At the r²SCAN level, Nb$_{3}$GaC (Cmcm) (remark: metallic, and in good metals electrons carry most of the heat) shows a carrier thermal conductivity at room temperature according to the Wiedemann–Franz law of 15 W/(m·K), a bulk modulus divided by modulus of rigidity of 2.12, a v$_{l}$ of 6.50 km s⁻¹, a transverse sound velocity of 3.50 km s⁻¹, an average speed of sound of 3.91 km s⁻¹, a Debye temperature θ$_{D}$ of 473 K and a κ$_{ph}$,min of 1.2 W/(m·K).

At the r²SCAN+rVV10 level, TlBi2 (P6/mmm) (remark: metallic, and in good metals electrons carry most of the heat) shows an electronic contribution to the thermal conductivity (WF law, PBEsol with SOC, 300 K) of 16 W/(m·K), a bulk modulus divided by modulus of rigidity of 3.98, a v$_{l}$ of 2.40 km s⁻¹, a transverse sound velocity of 1.04 km s⁻¹, an average speed of sound of 1.18 km s⁻¹, a Debye temperature θ$_{D}$ of 111 K and a κ$_{ph}$,min of 0.25 W/(m·K). As measured, it has a Debye temperature of 104 K (hexagonal AlB2-type, ceramic, calorimetric, relaxation calorimetry).

According to r²SCAN, TiPd$_{5}$Si (P4/mmm) (remark: metallic, and in good metals electrons carry most of the heat) has an electronic thermal conductivity at room temperature from the Wiedemann–Franz law (PBEsol) of 29 W/(m·K), a bulk modulus divided by modulus of rigidity of 2.48, a v$_{l}$ of 5.50 km s⁻¹, a transverse sound velocity of 2.82 km s⁻¹, an average speed of sound of 3.16 km s⁻¹, a Debye temperature θ$_{D}$ of 382 K and a κ$_{ph}$,min of 1.0 W/(m·K).

At the r²SCAN level, ScHfN$_{2}$ (R-3m) (remark: metallic, and in good metals electrons carry most of the heat) shows a carrier thermal conductivity at room temperature according to the Wiedemann–Franz law of 67 W/(m·K), a bulk modulus divided by modulus of rigidity of 1.31, a v$_{l}$ of 7.35 km s⁻¹, a transverse sound velocity of 4.52 km s⁻¹, an average speed of sound of 4.98 km s⁻¹, a Debye temperature θ$_{D}$ of 658 K and a κ$_{ph}$,min of 1.8 W/(m·K).

According to r²SCAN, LaRh$_{2}$Zn$_{3}$ (P6/mmm) (remark: metallic, and in good metals electrons carry most of the heat) has a carrier thermal conductivity at room temperature according to the Wiedemann–Franz law of 35 W/(m·K), a bulk modulus divided by modulus of rigidity of 3.08, a v$_{l}$ of 4.44 km s⁻¹, a transverse sound velocity of 2.12 km s⁻¹, an average speed of sound of 2.38 km s⁻¹, a Debye temperature θ$_{D}$ of 273 K and a κ$_{ph}$,min of 0.72 W/(m·K).

At the r²SCAN level, Rh$_{3}$Sn (P6$_{3}$/mmc) (remark: metallic, and in good metals electrons carry most of the heat) shows a carrier thermal conductivity at room temperature according to the Wiedemann–Franz law of 23 W/(m·K), a bulk modulus divided by modulus of rigidity of 2.73, a v$_{l}$ of 5.32 km s⁻¹, a transverse sound velocity of 2.64 km s⁻¹, an average speed of sound of 2.96 km s⁻¹, a Debye temperature θ$_{D}$ of 357 K and a κ$_{ph}$,min of 0.96 W/(m·K).

At the r²SCAN level, LaMg$_{2}$Pd (Cmcm) (remark: metallic, and in good metals electrons carry most of the heat) shows a carrier thermal conductivity at room temperature according to the Wiedemann–Franz law of 17 W/(m·K), a bulk modulus divided by modulus of rigidity of 2.26, a v$_{l}$ of 4.18 km s⁻¹, a transverse sound velocity of 2.20 km s⁻¹, an average speed of sound of 2.46 km s⁻¹, a Debye temperature θ$_{D}$ of 255 K and a κ$_{ph}$,min of 0.58 W/(m·K).

At the r²SCAN level, EuCu5 (P6/mmm) (remark: metallic, and in good metals electrons carry most of the heat) shows an electronic thermal conductivity at room temperature from the Wiedemann–Franz law (PBEsol) of 67 W/(m·K), a bulk modulus divided by modulus of rigidity of 2.48, a v$_{l}$ of 4.28 km s⁻¹, a transverse sound velocity of 2.19 km s⁻¹, an average speed of sound of 2.46 km s⁻¹, a Debye temperature θ$_{D}$ of 296 K and a κ$_{ph}$,min of 0.79 W/(m·K).

At the r²SCAN level, La$_{2}$Al$_{3}$Si (Pmm2) (remark: metallic, and in good metals electrons carry most of the heat) shows a carrier thermal conductivity at room temperature according to the Wiedemann–Franz law of 18 W/(m·K), a bulk modulus divided by modulus of rigidity of 1.30, a v$_{l}$ of 5.77 km s⁻¹, a transverse sound velocity of 3.56 km s⁻¹, an average speed of sound of 3.93 km s⁻¹, a Debye temperature θ$_{D}$ of 403 K and a κ$_{ph}$,min of 0.85 W/(m·K).

According to r²SCAN, HfNbB$_{4}$ (P6/mmm) (remark: metallic, and in good metals electrons carry most of the heat) has a carrier thermal conductivity at room temperature according to the Wiedemann–Franz law of 110 W/(m·K), a bulk modulus divided by modulus of rigidity of 1.18, a v$_{l}$ of 8.03 km s⁻¹, a transverse sound velocity of 5.07 km s⁻¹, an average speed of sound of 5.58 km s⁻¹, a Debye temperature θ$_{D}$ of 783 K and a κ$_{ph}$,min of 2.2 W/(m·K).

At the r²SCAN level, L21 SnPd2Tb (remark: metallic, and in good metals electrons carry most of the heat) shows a carrier thermal conductivity at room temperature according to the Wiedemann–Franz law of 6.3 W/(m·K), a bulk modulus divided by modulus of rigidity of 5.95, a v$_{l}$ of 3.71 km s⁻¹, a transverse sound velocity of 1.38 km s⁻¹, an average speed of sound of 1.56 km s⁻¹, a Debye temperature θ$_{D}$ of 173 K and a κ$_{ph}$,min of 0.50 W/(m·K).

At the r²SCAN level, TiVAl$_{6}$ (P4/mmm) (remark: metallic, and in good metals electrons carry most of the heat) shows a carrier thermal conductivity at room temperature according to the Wiedemann–Franz law of 38 W/(m·K), a bulk modulus divided by modulus of rigidity of 1.17, a v$_{l}$ of 8.57 km s⁻¹, a transverse sound velocity of 5.42 km s⁻¹, an average speed of sound of 5.96 km s⁻¹, a Debye temperature θ$_{D}$ of 719 K and a κ$_{ph}$,min of 1.8 W/(m·K).